{"compound": "MoWPt2Pd2", "space_group": "Pmm2", "method": "PBEsol", "V/N [Å^3/atom]": 14.7}
{"compound": "La10Co2InSn", "space_group": "I4/mmm", "method": "SG4", "V/N [Å^3/atom]": 28.0}
{"compound": "CdHg2Zn2S5", "space_group": "Cm", "method": "Stillinger-Weber (force field)", "V/N [Å^3/atom]": 22.8}
{"compound": "Al2AsSb", "space_group": "Pmc21", "method": "PET-MAD-S 1.6 (machine-learned potential)", "V/N [Å^3/atom]": 26.1}
{"compound": "VCu2", "space_group": "Cmcm", "method": "PET-OMat-S (machine-learned potential)", "V/N [Å^3/atom]": 12.4}
{"compound": "Hf2Co2Zn", "space_group": "Immm", "method": "PBEsol", "V/N [Å^3/atom]": 15.0}
{"compound": "HfTiMnRh", "space_group": "P4mm", "method": "r2SCAN+rVV10", "V/N [Å^3/atom]": 14.9}
{"compound": "Na3AuO2", "space_group": "P42/mnm", "method": "PBEsol", "V/N [Å^3/atom]": 17.8, "measured": "volume = 17.97 Å³/atom (diffraction)"}
{"compound": "CaSnSeO6", "space_group": "P312", "method": "PBEsol", "V/N [Å^3/atom]": 12.7}
{"compound": "Bi2In2GaSbSe9", "space_group": "Cm", "method": "PET-OMat-S+D3(BJ) (machine-learned potential)", "V/N [Å^3/atom]": 25.7}
{"compound": "In2AlN2P", "space_group": "Imm2", "method": "PET-OMAD-S (machine-learned potential)", "V/N [Å^3/atom]": 14.1}
{"compound": "VS2H", "space_group": "R3m", "method": "optB88-vdW", "V/N [Å^3/atom]": 13.5}
{"compound": "Hf4FeSi", "space_group": "P4/mcc", "method": "r2SCAN+rVV10", "V/N [Å^3/atom]": 18.3}
{"compound": "Zn3Si2GeP6", "space_group": "C2", "method": "r2SCAN", "V/N [Å^3/atom]": 19.2}
{"compound": "Zr3Hf3GeSi2", "space_group": "P-62m", "method": "PBEsol", "V/N [Å^3/atom]": 19.1}
{"compound": "In2SiS", "space_group": "P-4m2", "method": "PET-OMAD-S+D3(BJ) (machine-learned potential)", "V/N [Å^3/atom]": 26.0}
{"compound": "Cu2CrSiSe4", "space_group": "Fmm2", "method": "r2SCAN", "V/N [Å^3/atom]": 21.5}
{"compound": "MgAu4CuAl2", "space_group": "R-3m", "method": "r2SCAN", "V/N [Å^3/atom]": 15.9}
{"compound": "Sc3NiAu2", "space_group": "P-3m1", "method": "SevenNet-0 (machine-learned potential)", "V/N [Å^3/atom]": 18.6}
{"compound": "Sc3Al5Ir4Co2Ni2", "space_group": "Pm", "method": "r2SCAN", "V/N [Å^3/atom]": 14.0}
{"compound": "discandium carbide", "space_group": "P-3m1", "method": "PBEsol", "V/N [Å^3/atom]": 17.6}
{"compound": "Ag2Ga2S3O", "space_group": "C2", "method": "HSE06", "V/N [Å^3/atom]": 19.6}
{"compound": "Sr2AuZn3", "space_group": "Imm2", "method": "r2SCAN", "V/N [Å^3/atom]": 25.1}
{"compound": "SrCuSb", "space_group": "P4/nmm", "method": "SevenNet-l3i5 (machine-learned potential)", "V/N [Å^3/atom]": 26.3}
{"compound": "Nb2CuAl3", "space_group": "P63/mmc", "method": "r2SCAN", "V/N [Å^3/atom]": 15.1}
{"compound": "ZnNbF6", "space_group": "R-3", "method": "r2SCAN+rVV10", "V/N [Å^3/atom]": 12.8}
{"compound": "MgIn2Po4", "space_group": "I-42m", "method": "HSE06", "V/N [Å^3/atom]": 38.5}
{"compound": "BaSrLaFeO6", "space_group": "F-43m", "method": "HSE06", "remark": "not the ground state", "V/N [Å^3/atom]": 14.4}
{"compound": "Mn2FeNiGe2", "space_group": "Amm2", "method": "PBEsol", "V/N [Å^3/atom]": 11.8}
{"compound": "Hf3TiMo8", "space_group": "P-4m2", "method": "PBEsol", "V/N [Å^3/atom]": 17.3}
{"compound": "Y3Cu2In3", "space_group": "P-62m", "method": "r2SCAN", "V/N [Å^3/atom]": 22.9}
{"compound": "Sc6Ru4Ir", "space_group": "Imm2", "method": "BEEF-vdW", "V/N [Å^3/atom]": 18.1}